Simulation summary

WRh4Pt4 (I4/mmm, tetragonal) by PBEsol → atomic volume 14.3 Å3/atom
Ga2Al2BAs5 (R3m, rhombohedral) by PET-OMat-S (machine-learned potential) → atomic volume 21.7 Å3/atom
InAl3P3Sb (R3m, rhombohedral) by r2SCAN → atomic volume 23.9 Å3/atom
Sr2CrN3 (P-1, triclinic) by r²SCAN+rVV10 → atomic volume 15.4 Å3/atom [expt.: volume = 15.60 Å³/atom (173 K, diffraction)]